DD-r2SCANH predicts that a neutral fluorine-site vacancy (site 2 of 5) in PtAg₃F₇ [Cm, monoclinic] (33-atom cell) (remark: doubtful) has a computed widest band gap in the vicinity of the Fermi level of 2.767 eV.
SevenNet-l3i5 (machine-learned potential) gives a neutral nitrogen-on-carbon antisite in Hf₄CN₃ [P4/mmm, tetragonal] (32-atom cell, from the pure elements) an energy of formation of -1.4 eV.
DFT (PBEsol) gives Ir3Sn4 [R-3m] a volume per atom of 20 Å^3/atom.
hybrid DFT (HSE06) gives the (001) surface of Ag8In [I4/mmm] (4.1 Å film) (remark: doubtful: it includes the strain energy of another functional's geometry) a surface energy of 0.8 J/m^2.
DFT (PBEsol) gives the (100) facet of ZnCu₃Ni₄ [I4/mmm, tetragonal] (9.9 Å film) a surface energy of 2.1 J/m^2.
DFT (LDA) predicts that the (100) surface of TlCuF3 [I4/mcm] (11.9 Å film) has an E_vac − EF of 6.7 eV.
PET-OMat-S (machine-learned potential) gives Ti₂Zr₂HfN₅ [Immm, orthorhombic] a volume per atom of 11 Å^3/atom.
rVV10 predicts that an ultrathin sheet of V₂ZrHfSe₈ [C2/m, monoclinic] (2 layers) has a near-Fermi-level density of states (DOS, window half-width ≈ 0.2 eV) of 0.488 states/eV per atom, a spin polarization near the Fermi level of 79.07 % and a max. atomic spin moment ms of 1.246 Bohr magnetons.
DFT (r2SCAN) predicts that Pd₅PtGeSi₂ [Amm2, orthorhombic] has a cell parameter a of 3.608 Å, a b of 11.04 Å and a c-axis lattice parameter of 6.619 Å.
DFT (r2SCAN) gives the (100) facet of Ga₂Ir₂La [P4/nmm, tetragonal] (8.5 Å film) an E_vac − EF of 3.9 eV.
DFT (PBEsol) predicts that Sn substituting for Ge in ZrGeO4 [I41/a] (1 in 4) has a substitutional energy of 0.7 eV.
SevenNet-0+D3(BJ) (machine-learned potential) predicts that GaAlNa₄F₁₀ [C2/m, monoclinic] has a VRH shear modulus G of 25.21 GPa, a polycrystalline Young's modulus (Hill) of 64.82 GPa, a Γ-point frequency of the computational cell's topmost phonon branch of 593.1 cm-1, an alloy formation enthalpy from the Immm parent compounds Na₂AlF₅ and Na₂GaF₅ of 0.316 meV atom⁻¹, a VRH Poisson's ratio of 0.286 and a polycrystalline P-wave velocity of 5.232 km s⁻¹.
DFT (r2SCAN) predicts that BaMnCO3F2 [P63/m] has a cell parameter a of 4.915 Å and a c-axis lattice parameter of 9.830 Å. Experimentally, it has a = 4.912, c = 9.919 Å (diffraction).
r2SCAN+SOC predicts that substitutional platinum on the silver site (site 1 of 3) in Ag₅IrSc₆ [Immm, orthorhombic] (1 in 10) has a near-Fermi-level density of states (DOS, window half-width ≈ 0.4 eV) of 0.681 states/eV per atom.
DFT (r2SCAN) predicts that Co₂La₄Mg₃ [P2/m, monoclinic] has a cell parameter a of 8.116 Å, a b of 3.730 Å, a c-axis lattice parameter of 8.912 Å, a density of 5.089 g/cm3, an average nearest-neighbor distance of 2.776 Å and a lattice angle β of the conventional cell of 115.5 °.
DFT (r2SCAN) predicts that Os4SiGe3 [R3] has a hole effective mass (harmonic mean over directions) of 0.813 m0, a median optical transition energy E_med of 2.982 eV and an alloy formation enthalpy from the P213 parent compounds OsGe and OsSi of 9.225 meV atom⁻¹.
DFT (r2SCAN) predicts that substitutional cesium on the barium site (next to 8 As and 6 Pd) in Pd₃Ba₂As₃ [Immm, orthorhombic] (1 in 8) has a near-Fermi-level density of states (DOS, window half-width ≈ 0.4 eV) of 0.372 states/eV per atom.
DFT (r2SCAN) gives a slab cut parallel to the (001) plane of AuPtHf₂ (about 13 Å thick (on the ordered crystal's own axes), with Sc for the outermost Hf) an E_vac − EF of 2.8 eV.
r2SCAN+rVV10 gives SnTe₃ [P4/mmm, tetragonal] a computed band gap of 0.0 eV.
DFT (PBEsol) gives the (001) facet of Sn₂IrEu [Cmcm, orthorhombic] (7.5 Å film) an E_vac − EF of 4.0 eV.
MACE-MPA-0+D3(BJ) (machine-learned potential) predicts that Na2SrO2 [P-3m1] has an enthalpy of formation of -2.0 eV per atom.
r2SCAN50 predicts that a neutral O vacancy (3-fold site) in CaNi2P2O8 [R-3] (52-atom cell) has a computed widest band gap in the vicinity of the Fermi level of 8.829 eV, a computed energy of the lowest unoccupied state relative to the highest occupied state of 8.829 eV, a total spin moment per cell of 0.000 Bohr magnetons and a max. atomic spin moment ms of 1.842 Bohr magnetons.
DFT (PBEsol) predicts that Ga₂V₂Nb [C2/m, monoclinic] has a min. optical phonon freq. at Γ (imag. as negative) of 157.9 cm-1.
hybrid DFT (HSE06) gives the (100) surface of MnFe7 [I4/mmm] (3.9 Å film) a near-Fermi-level density of states (DOS, window half-width ≈ 0.2 eV) of 0.351 states/eV per atom, a spin polarization near the Fermi level of -18.85 % and a max. atomic spin moment ms of 3.930 Bohr magnetons.